Computed values

At the BLYP level, Sc4InN5 [R-3m] shows an isotropic shear modulus μ (Hill approximation) of 120.8 GPa, an aggregate Young's modulus Y (VRH) of 295.8 GPa, a single-crystal elastic constant C11 of 367.8 GPa and a single-crystal elastic constant C12 of 94.29 GPa.
At the PBEsol level, a neutral vacant Mg site (12-fold site) in Mg₂Ca [P6₃/mmc] (36 atoms per supercell) shows an electronic density of states near the Fermi level (within about 0.4 eV) of 0.674 states/eV per atom.
According to vdW-DF-cx, InCa₂N [Cmcm] (remark: doubtful) has a DOS at E_F of 0.275 states/eV per atom.
According to RPBE, SnIn₃Cu₄ [Pmm2] has a calculated bandgap of 0.00 eV.
Measurements on VO2 (P21/c) find a work function of 4.81 eV. According to PBEsol, a (001) slab of rutile VO₂ [P4₂/mnm] (4.2 Å thick film) has a work function φ of 4.78 eV.
At the PBE+D3(BJ) level, ordered W₀.₅Mo₀.₅SSe [Cm] shows a volume of 18.4 Å³/atom.
When SnO2 (P42/mnm) is measured, the electron affinity is 4.8 eV. At the PBE level, a (0001) slab of SnO₂ [P3₂21] (10.4 Å thick film) shows a CBM depth below vacuum of 5.51 eV.
According to vdW-DF2, the (11-20) surface of InGaAlN3 [P3m1] (6.5 Å film) has an E_vac − E_VBM of 5.68 eV.
At the PBE0@PBE level, a (112̄0) slab of ordered Mg₀.₅Zn₀.₅S₀.₇₅Se₀.₂₅ [P3m1] (5.9 Å thick film) shows a CBM depth below vacuum of 2.62 eV.
According to LDA, a (112̄0) slab of rhombohedral GeTe (16.9 Å thick film) has an E_surf of 0.45 J/m^2.
Experimentally, BiI (C2/m) has a = 14.251, b = 4.43, c = 19.976 Å (single crystal, 300 K, single-crystal X-ray diffraction, on the paper's own axes). At the r²SCAN+D3(BJ) level, beta-BiI [C2/m] shows a lattice constant a of 14.84 angstrom, a b lattice parameter of 4.374 angstrom, a c lattice constant of 10.62 angstrom, a density of 6.820 g/cm³, an average distance from each atom to its closest neighbor of 3.080 angstrom and a lattice parameter β (conventional cell) of 108.4 deg.
At the PET-MAD-S 1.6+D3(BJ) (machine-learned potential) level, a 2D slab of Bi₄Sb₂Te₉ [C2/m] (layer number N = 1) shows a cleavage energy of 0.33 J/m^2.
At the PET-OMat-S+D3(BJ) (machine-learned potential) level, ordered ZrPtGe₀.₅Si₀.₅ [R3m] shows a single-crystal elastic constant C44 of 58.12 GPa.
According to PBEsol+D3(BJ), defect chalcopyrite In₂CdSe₄ has a harmonic mean of the directional hole effective masses of 0.258 m_e.
According to r2SCAN, a neutral vacant K site in tetragonal perovskite NbKO₃ (30-atom supercell, referenced to the pure elements) has a formation enthalpy of 5.03 eV.
At the EAM (force field) level, B2 CoTi [Pm3̄m] shows a volume of 14.2 Å³/atom.
At the PBEsol level, a (110) slab of fcc Ca [Fm3̄m] (9.6 Å thick film) shows an electronic density of states near the Fermi level (within about 0.2 eV) of 1.474 states/eV per atom.
Experiment gives SiO2 (amorphous) an electron affinity of 0.9 eV (298 K). According to HSE06@PBE, a (110) slab of SiO₂ [I4̄] (18.8 Å thick film) has a CBM depth below vacuum of 3.90 eV.
At the PBEsol level, a slab model of the (110) surface of InSb (~9 Å thick, outermost Sb replaced by As) shows a CBM depth below vacuum of 4.22 eV.
At the RPBE level, the (100) surface of HfCoNiSi2 [I-4m2] (3.7 Å film) shows an electronic density of states near the Fermi level (within about 0.2 eV) of 0.577 states/eV per atom.
At the PBE level, a 2D slab of ordered Al₀.₅In₀.₂₅Ga₀.₂₅Se shows a m_e* of 0.47 m_e.
According to HSE06@PBE, Sn₃Se₄S₂ [P1̄] has a calculated minimum direct energy gap of 1.712 eV.
At the PBE level, the (11-20) surface of MgCdSe2 [P3m1] (4.3 Å film) shows a CBM depth below vacuum of 3.59 eV.
According to PET-MAD-S 1.6 (machine-learned potential), AlIn₂Sc₃N₆ [C2/m] (remark: without LO-TO splitting) has a highest phonon wavenumber at q = 0 (without LO–TO splitting) of 680 cm-1.